Crystal	Symmetry	Case	Theory	Remark	Result	experiment
BVO4	I-4	+1.6% uniaxial strain along [110], other dimensions held	DFT (PBEsol)	-	hole mass (harmonic mean over directions) 2.120 m_e; energy relative to the unstrained cell 0.232 meV/atom; uniaxial stress, positive in tension 0.589 GPa	-
β-germanium nitride	P63/m	+3.6% uniaxial strain along [1-100], other dimensions held	DFT (PBEsol)	-	calculated band gap 1.65 eV	-
Ni3Sb	P63/mmc	-	revPBE	-	density of states within about 0.2 eV of the Fermi level 0.776 states/eV per atom	-
GeSi2	P-3m1	-2.4% uniaxial strain along [1-100]	GW (G0W0@PBE)	-	calculated band gap 0.66 eV	-
Ni3Pt3Fe2	Cmmm	at 10 GPa	DFT (PBE)	-	magnetic moment 1.18 μB/atom	-
GaAl2YN4	I4/mmm	-	DFT (PBE)	-	hole mass (harmonic mean over directions) 0.412 m_e	-
HfSi2O6	C222	at 4 GPa	vdW-DF-C09	-	calculated smallest direct gap 5.236 eV	-
CdPbS2	P3m1	at 1 GPa	GLLB-SC	-	electron effective mass 0.46 m_e	-
14H-silicon carbide	P3m1	-1.2% biaxial strain in the (0001) plane	GFN1-xTB (tight binding)	-	volume 11.1 Å³/atom	unstrained SiC (P3m1): volume 10.35 Å³/atom (diffraction)
WS2	P63/mmc	+3% uniaxial strain along [1-100]	hybrid DFT (HSE06)	-	calculated band gap 1.37 eV	unstrained WS2 (P63/mmc): band gap 1.4 eV (indirect, bulk)
TiZr2HfO8	P2	-	GLLB-SC	-	electron effective mass 1.25 m_e	-
AlGaInP3	Imm2	-2% biaxial strain in the (001) plane	PBE0@PBE	-	calculated smallest direct gap 2.888 eV	-
SnGeO4	Immm	-	rigid-ion Morse (force field)	-	volume 10.7 Å³/atom	-
CuLiI2	Pmn21	-	PET-OMAD-S (machine-learned potential)	without LO-TO splitting	highest zone-center phonon 308 cm-1	-
TiSnPb2O6	P4/mmm	-	LAK	-	calculated band gap 2.88 eV	-
silver iodide-IV	-	-1.5% biaxial strain in the (001) plane	PBE+D3	-	volume 31.5 Å³/atom	unstrained AgI (P6mm): volume 34.45 Å³/atom (diffraction)
Ni2PdZrSi4	Pm	-	PET-OMat-S (machine-learned potential)	without LO-TO splitting	highest zone-center phonon 439 cm-1	-
Al2PtCo	Fm-3m	-	DFT (r2SCAN)	-	bulk modulus 184 GPa	-
B2NP	R3m	-	DFT (PBEsol)	-	elastic constant C44 179.6 GPa	-
Pb3Zr2O7	I4/mmm	-	DFT (PBEsol)	-	volume 14.9 Å³/atom	-
Al8Cu2PtIr	C222	-	DFT (PBE)	-	formation energy -0.44 eV/atom	-
HgZnMg2STe3	Pmm2	+1% biaxial strain in the (001) plane, other dimensions held	DFT (PBEsol)	-	electron effective mass 0.10 m_e	-
calcium zirconate	I4/mcm	-	rigid-ion Morse (force field)	-	volume 13.4 Å³/atom	CaZrO3 (Pm-3m): volume 12.99 Å³/atom (diffraction)
Al2AuInP4	Pmm2	-2.4% uniaxial strain along [010]	DFT (PBEsol)	-	lattice constant a 3.901 Å; lattice constant b 7.429 Å; lattice constant c 5.913 Å; density 4.745 g/cm³; mean distance to the nearest neighbour 2.378 Å; shortest distance from P to its first shell of neighbours 2.341 Å	-